[DD-PBE0] ordered SrS0.5Te0.5 in P4/mmm: computed smallest direct gap = 3.014 eV
[r²SCAN] Ag in Fm-3m, +1.5% biaxial strain in the (111) plane: lattice constant a = 4.128 Å, density = 10.19 g/cm³, mean distance to the nearest neighbour = 2.892 Å, shortest distance from Ag to its first shell of neighbours = 2.892 Å, longest distance from Ag to its first shell of neighbours = 2.946 Å, strain normal to the (111) plane = -1.291 %; vs measured: unstrained Ag (Fm-3m): density = 10.5 g/cm³ (bulk); unstrained Ag (fcc, Fm-3m): a = 4.09 Å (300 K, derived from recommended density)
[r²SCAN] Na3AgI3Br in Pm-3m: static permittivity = 14.3
[HISS] herzenbergite (SnS), -3% biaxial strain in the (001) plane: computed smallest direct gap = 1.792 eV, energy relative to the unstrained cell = 6.730 meV/atom, mean in-plane stress, positive in tension = -1.498 GPa; vs measured: unstrained SnS (orthorhombic puckered-layer (Pmcn), Pnma): smallest direct gap = 1.28 eV (300 K, polarized reflection/transmission)